{"formula": "carbon dioxide", "sg": "P4₂/mnm, No. 136", "case": "4 GPa", "xc": "LDA", "volume [Å^3/atom]": 10.4, "expt.": "CO2 (Pa-3) at ambient pressure: volume = 14.82 Å³/atom (150 K, diffraction)"}
{"formula": "Al₆Se₃S₂", "sg": "R3̄m, No. 166", "xc": "r2SCAN", "volume [Å^3/atom]": 21.7}